Simulation summary

NaO2 (Pnnm); r²SCAN; average volume per atom: 13 Å3/atom; vs experiment: volume = 13.53 Å³/atom (diffraction)
RbHf2NbN4 (P63mc); r²SCAN; average volume per atom: 13 Å3/atom
Al5GeSe4 (P-3m1); r²SCAN; average volume per atom: 25 Å3/atom
Ta4GaPb2 (I4/mmm); r²SCAN; average volume per atom: 22 Å3/atom
Pd5ZnI (P4/mmm); GGA-PBEsol; average volume per atom: 17 Å3/atom
CaPoO3 (Pna21); r²SCAN; average volume per atom: 15 Å3/atom
LiScNiSn (F-43m); r²SCAN; average volume per atom: 16 Å3/atom
MgBeP4O12 (C2221); r²SCAN; average volume per atom: 13 Å3/atom
V2Mo2O11 (P21/c); r²SCAN; average volume per atom: 13 Å3/atom
Ba7Sr6Hg(O2)14 (P-1); r²SCAN; average volume per atom: 16 Å3/atom
MnTi2O6 (Pnnm); r2SCAN+U; average volume per atom: 10 Å3/atom
ordered W1.5Mo1.5Al (R32); r²SCAN; average volume per atom: 15 Å3/atom
Dy8Si8O27 (P2/m); r²SCAN; average volume per atom: 13 Å3/atom
Cs2NdScS4 (P2/c); r2SCAN+rVV10; average volume per atom: 28 Å3/atom
MoSn15Ge8Si7As (P1); r2SCANh; average volume per atom: 28 Å3/atom
La2Zr2O5SeS (I4mm); r²SCAN; average volume per atom: 18 Å3/atom
Sc4VC4 (C2/m); r²SCAN; average volume per atom: 13 Å3/atom
GaSi3Sb (Cc); r2SCAN+rVV10; average volume per atom: 23 Å3/atom
Ta5Rh29Pt6 (P-6m2); GGA-PBEsol; average volume per atom: 14 Å3/atom
V2O3 (C2/c); r2SCAN+U; average volume per atom: 10 Å3/atom; vs experiment: volume = 10.01 Å³/atom (diffraction)
Sc2S3 (Fddd); r²SCAN; average volume per atom: 21 Å3/atom
Zn10Ti19O48 (P1); r2SCANh; average volume per atom: 11 Å3/atom
Ba2Ti3O8 (C2/m); r²SCAN; average volume per atom: 14 Å3/atom
Ti3ON3 (I-43m); r²SCAN; average volume per atom: 11 Å3/atom